DFT results

We ran DFT (PBEsol) on HfTi2CN2 [P-3m1] and found that its stiffness matrix element C33 is 488.9 GPa, its stiffness matrix element C44 is 205.2 GPa, its orientationally averaged unscreened plasma frequency is 6.081 eV, its intraband plasma frequency ωp (E ∥ ab) is 6.481 eV, its c-axis Drude plasma frequency is 5.187 eV and its product of resistivity and electron mean free path, averaged over directions is 9.221 10⁻¹⁶ Ω m². When CuGeP2 [I-42d] is calculated with DFT (PBEsol), the stiffness matrix element C33 is 124.6 GPa, the stiffness matrix element C44 is 29.35 GPa and the Hill-averaged Poisson ratio is 0.405. We ran DFT (PBEsol) on HfTiC2 [I41/amd] and found that its stiffness matrix element C33 is 535.8 GPa, its stiffness matrix element C44 is 166.0 GPa, its Hill-averaged Poisson ratio is 0.210, its longitudinal sound velocity vl (polycrystalline) is 7.284 km/s, its transverse sound velocity vt of the polycrystalline aggregate is 4.414 km/s and its θD from elastic constants is 650.7 K. We ran DFT (PBEsol) on AlBP2 [P3m1, trigonal] and found that its stiffness matrix element C33 is 303.2 GPa, its stiffness matrix element C44 is 54.86 GPa, its Hill-averaged Poisson ratio is 0.228, its Vickers hardness predicted by an empirical model is 10.87 GPa, its longitudinal sound velocity vl (polycrystalline) is 8.820 km/s and its transverse sound velocity vt of the polycrystalline aggregate is 5.235 km/s. When GaBPSb [P3m1, trigonal] (+4.5% (0001) biaxial strain) is calculated with DFT (PBEsol), the stiffness matrix element C33 is 204.9 GPa, the stiffness matrix element C44 is 45.15 GPa, the strain energy Es is 48.65 meV per atom, the Hill-averaged Poisson ratio is 0.150, the longitudinal sound velocity vl (polycrystalline) is 5.447 km/s and the transverse sound velocity vt of the polycrystalline aggregate is 3.494 km/s. We ran DFT (PBEsol) on CsRbO6Br2 [R3m, rhombohedral] and found that its stiffness matrix element C33 is 22.52 GPa, its stiffness matrix element C44 is 10.99 GPa, its maximum phonon frequency at Γ (simulation cell) is 786.5 cm-1, its formation energy referenced to the R3m phases of RbO3Br and CsO3Br is 3.259 meV per atom, its Hill-averaged Poisson ratio is 0.248 and its longitudinal sound velocity vl (polycrystalline) is 2.796 km/s. We ran DFT (PBEsol) on AlB2-type zirconium diboride [P6/mmm, hexagonal] (at a pressure of 2.5 GPa) and found that its stiffness matrix element C33 is 468.3 GPa, its stiffness matrix element C44 is 274.1 GPa, its Hill-averaged Poisson ratio is 0.138, its longitudinal sound velocity vl (polycrystalline) is 9.731 km/s, its transverse sound velocity vt of the polycrystalline aggregate is 6.307 km/s and its θD from elastic constants is 956.4 K. In experiments on ZrB2 (P6/mmm) at ambient pressure, the C33 is 436.1 GPa (single crystal, 300 K), the C44 is 247.5 GPa (single crystal, 300 K), the Poisson's ratio is 0.11 (polycrystal) and the Debye temperature is 585 K. We ran DFT (PBEsol) on ThCr2Si2-type ScCo2Si2 and found that its stiffness matrix element C33 is 303.1 GPa, its stiffness matrix element C44 is 100.8 GPa, its Hill-averaged Poisson ratio is 0.261, its longitudinal sound velocity vl (polycrystalline) is 7.410 km/s, its transverse sound velocity vt of the polycrystalline aggregate is 4.213 km/s and its θD from elastic constants is 589.1 K. When rutile tin dioxide (at a pressure of 8 GPa) is calculated with DFT (PBEsol), the stiffness matrix element C33 is 449.3 GPa, the stiffness matrix element C44 is 94.45 GPa and the Hill-averaged Poisson ratio is 0.368. Experimentally, SnO2 (P42/mnm) at ambient pressure has a Poisson's ratio of 0.291 (polycrystal, 293 K). Experimentally, SnO2 (cassiterite (rutile structure), P42/mnm) at ambient pressure has a C33 of 449.6 GPa (298 K) and a C44 of 103.1 GPa (298 K). When wurtzite cadmium telluride is calculated with DFT (PBEsol), the stiffness matrix element C33 is 71.27 GPa, the stiffness matrix element C44 is 11.81 GPa, the Hill-averaged Poisson ratio is 0.351, the longitudinal sound velocity vl (polycrystalline) is 3.215 km/s, the transverse sound velocity vt of the polycrystalline aggregate is 1.540 km/s and the θD from elastic constants is 158.8 K. When CdTe (F-43m) is measured, the longitudinal speed of sound is 3.08 km/s. When CdTe (zinc blende, F-43m) is measured, the Debye temperature is 163 K (from elastic constants). When CdTe (zincblende, F-43m) is measured, the Poisson's ratio is 0.41 and the transverse speed of sound is 1.7 km/s (300 K). We ran DFT (PBEsol) on xenotime YPO4 [I41/amd] and found that its stiffness matrix element C33 is 364.2 GPa, its stiffness matrix element C44 is 74.14 GPa, its Hill-averaged Poisson ratio is 0.310, its longitudinal sound velocity vl (polycrystalline) is 7.350 km/s, its transverse sound velocity vt of the polycrystalline aggregate is 3.858 km/s and its θD from elastic constants is 563.4 K. When ScAlN2 [R-3m, rhombohedral] is calculated with DFT (PBEsol), the stiffness matrix element C33 is 510.9 GPa, the stiffness matrix element C44 is 143.9 GPa, the Hill-averaged Poisson ratio is 0.220, the longitudinal sound velocity vl (polycrystalline) is 10.25 km/s, the transverse sound velocity vt of the polycrystalline aggregate is 6.137 km/s and the θD from elastic constants is 946.0 K. When Sc2GaN3 [I4/mmm, tetragonal] (-4.5% strain applied along the [001] axis) is calculated with DFT (PBEsol), the stiffness matrix element C33 is 556.8 GPa, the stiffness matrix element C44 is 154.9 GPa, the strain energy Es is 23.64 meV per atom, the σ (uniaxial, tension positive) is -16.46 GPa, the Hill-averaged Poisson ratio is 0.229 and the longitudinal sound velocity vl (polycrystalline) is 8.866 km/s. When TaRuGe [P4/nmm, tetragonal] is calculated with DFT (PBEsol), the stiffness matrix element C33 is 418.7 GPa, the stiffness matrix element C44 is 48.69 GPa, the orientationally averaged unscreened plasma frequency is 4.302 eV, the intraband plasma frequency ωp (E ∥ ab) is 4.367 eV, the c-axis Drude plasma frequency is 4.168 eV and the product of resistivity and electron mean free path, averaged over directions is 11.58 10⁻¹⁶ Ω m². We ran DFT (PBEsol) on MoGeSi [I4mm, tetragonal] and found that its stiffness matrix element C33 is 433.1 GPa, its stiffness matrix element C44 is 182.0 GPa, its orientationally averaged unscreened plasma frequency is 2.280 eV, its intraband plasma frequency ωp (E ∥ ab) is 2.113 eV, its c-axis Drude plasma frequency is 2.582 eV and its product of resistivity and electron mean free path, averaged over directions is 55.31 10⁻¹⁶ Ω m². When W2VN3 [P-6m2, hexagonal] is calculated with DFT (PBEsol), the stiffness matrix element C33 is 815.0 GPa, the stiffness matrix element C44 is 173.4 GPa, the orientationally averaged unscreened plasma frequency is 5.943 eV, the intraband plasma frequency ωp (E ∥ ab) is 5.936 eV, the c-axis Drude plasma frequency is 5.958 eV and the product of resistivity and electron mean free path, averaged over directions is 7.395 10⁻¹⁶ Ω m². When HfSiC2 [P3m1, trigonal] is calculated with DFT (PBEsol), the stiffness matrix element C33 is 235.5 GPa, the stiffness matrix element C44 is 43.70 GPa, the Hill-averaged Poisson ratio is 0.340, the longitudinal sound velocity vl (polycrystalline) is 5.858 km/s, the transverse sound velocity vt of the polycrystalline aggregate is 2.888 km/s and the θD from elastic constants is 410.1 K. We ran DFT (PBEsol) on GaBNP [P3m1, trigonal] (+3.6% (0001) biaxial strain) and found that its stiffness matrix element C33 is 389.4 GPa, its stiffness matrix element C44 is 81.50 GPa, its strain energy Es is 35.93 meV per atom, its mean in-plane stress σ∥ (positive = tensile) is 12.89 GPa, its Hill-averaged Poisson ratio is 0.170 and its longitudinal sound velocity vl (polycrystalline) is 8.055 km/s. We ran DFT (r2SCAN) on RuCu2Al [P-3m1, trigonal] and found that its stiffness matrix element C33 is 335.4 GPa, its stiffness matrix element C44 is 68.25 GPa, its orientationally averaged unscreened plasma frequency is 5.785 eV, its intraband plasma frequency ωp (E ∥ ab) is 6.234 eV, its c-axis Drude plasma frequency is 4.760 eV and its product of resistivity and electron mean free path, averaged over directions is 7.842 10⁻¹⁶ Ω m². When TiAlN2 [I-42d, tetragonal] is calculated with DFT (PBEsol), the stiffness matrix element C33 is 253.3 GPa, the stiffness matrix element C44 is 103.7 GPa, the Hill-averaged Poisson ratio is 0.330, the longitudinal sound velocity vl (polycrystalline) is 8.950 km/s, the transverse sound velocity vt of the polycrystalline aggregate is 4.510 km/s and the θD from elastic constants is 672.5 K. When KAuF4 [I4/mcm] is calculated with DFT (PBEsol), the stiffness matrix element C33 is 42.96 GPa, the stiffness matrix element C44 is 11.95 GPa, the Hill-averaged Poisson ratio is 0.319, the longitudinal sound velocity vl (polycrystalline) is 2.739 km/s, the transverse sound velocity vt of the polycrystalline aggregate is 1.413 km/s and the θD from elastic constants is 182.6 K. We ran DFT (LDA) on ScYAlN3 [P3m1, trigonal] and found that its stiffness matrix element C33 is 451.6 GPa, its stiffness matrix element C44 is 134.7 GPa, its Hill-averaged Poisson ratio is 0.246, its longitudinal sound velocity vl (polycrystalline) is 8.752 km/s, its transverse sound velocity vt of the polycrystalline aggregate is 5.078 km/s and its θD from elastic constants is 756.1 K. We ran DFT (PBEsol) on CaBGeH [P3m1] and found that its stiffness matrix element C33 is 112.3 GPa, its stiffness matrix element C44 is 62.51 GPa, its Hill-averaged Poisson ratio is 0.170, its longitudinal sound velocity vl (polycrystalline) is 6.567 km/s, its transverse sound velocity vt of the polycrystalline aggregate is 4.142 km/s and its θD from elastic constants is 576.6 K. When AgBiS2 [R-3m] is calculated with DFT (PBEsol), the stiffness matrix element C33 is 87.90 GPa, the stiffness matrix element C44 is 17.58 GPa, the Hill-averaged Poisson ratio is 0.374, the longitudinal sound velocity vl (polycrystalline) is 3.738 km/s, the transverse sound velocity vt of the polycrystalline aggregate is 1.674 km/s and the θD from elastic constants is 203.1 K. Experimentally, AgBiS2 (cation-disordered rock salt cubic, Fm-3m) has a longitudinal speed of sound of 3047 m/s and a transverse speed of sound of 1476 m/s. We ran DFT (PBEsol) on NaInO2 (sodium indate) [R-3m, rhombohedral] (-2.25% strain applied along the [0001] axis) and found that its stiffness matrix element C33 is 150.6 GPa, its stiffness matrix element C44 is 51.73 GPa, its strain energy Es is 2.881 meV per atom, its σ (uniaxial, tension positive) is -3.020 GPa, its Hill-averaged Poisson ratio is 0.254 and its longitudinal sound velocity vl (polycrystalline) is 5.739 km/s. We ran DFT (PBEsol) on Zn2STe [R3m, rhombohedral] (+1.5% (0001) biaxial strain) and found that its stiffness matrix element C33 is 108.4 GPa, its stiffness matrix element C44 is 24.08 GPa, its strain energy Es is 3.033 meV per atom, its mean in-plane stress σ∥ (positive = tensile) is 1.714 GPa, its Hill-averaged Poisson ratio is 0.290 and its longitudinal sound velocity vl (polycrystalline) is 4.254 km/s. When HfMoSi4 [P4/mmm, tetragonal] is calculated with DFT (PBEsol), the stiffness matrix element C33 is 354.6 GPa, the stiffness matrix element C44 is 181.8 GPa, the orientationally averaged unscreened plasma frequency is 4.787 eV, the intraband plasma frequency ωp (E ∥ ab) is 5.369 eV, the c-axis Drude plasma frequency is 3.329 eV and the product of resistivity and electron mean free path, averaged over directions is 15.52 10⁻¹⁶ Ω m². We ran DFT (PBEsol) on ZnCu [P6_3/mmc, hexagonal] and found that its stiffness matrix element C33 is 251.7 GPa, its stiffness matrix element C44 is 52.90 GPa, its orientationally averaged unscreened plasma frequency is 9.072 eV, its intraband plasma frequency ωp (E ∥ ab) is 8.939 eV, its c-axis Drude plasma frequency is 9.333 eV and its product of resistivity and electron mean free path, averaged over directions is 7.086 10⁻¹⁶ Ω m². We ran DFT (PBEsol) on TaMo5Pt2 [P-4m2, tetragonal] and found that its stiffness matrix element C33 is 480.2 GPa, its stiffness matrix element C44 is 64.77 GPa, its Hill-averaged Poisson ratio is 0.340, its longitudinal sound velocity vl (polycrystalline) is 5.391 km/s, its transverse sound velocity vt of the polycrystalline aggregate is 2.652 km/s and its θD from elastic constants is 355.5 K. We ran DFT (r2SCAN) on TaZr2NbN4 [P-6m2, hexagonal] and found that its stiffness matrix element C33 is 592.3 GPa, its stiffness matrix element C44 is 139.4 GPa, its Hill-averaged Poisson ratio is 0.258, its longitudinal sound velocity vl (polycrystalline) is 7.461 km/s, its transverse sound velocity vt of the polycrystalline aggregate is 4.258 km/s and its θD from elastic constants is 628.5 K. We ran DFT (PBEsol) on Ti2MoCN2 [I4mm, tetragonal] and found that its stiffness matrix element C33 is 568.5 GPa, its stiffness matrix element C44 is 135.0 GPa, its orientationally averaged unscreened plasma frequency is 6.404 eV, its intraband plasma frequency ωp (E ∥ ab) is 7.588 eV, its c-axis Drude plasma frequency is 2.808 eV and its product of resistivity and electron mean free path, averaged over directions is 7.635 10⁻¹⁶ Ω m². When InAlPAs [P3m1] (+1.5% biaxial strain in the (0001) plane) is calculated with DFT (PBEsol), the stiffness matrix element C33 is 132.0 GPa, the stiffness matrix element C44 is 28.24 GPa, the strain energy Es is 4.799 meV per atom, the mean in-plane stress σ∥ (positive = tensile) is 2.145 GPa, the Hill-averaged Poisson ratio is 0.271 and the longitudinal sound velocity vl (polycrystalline) is 5.085 km/s.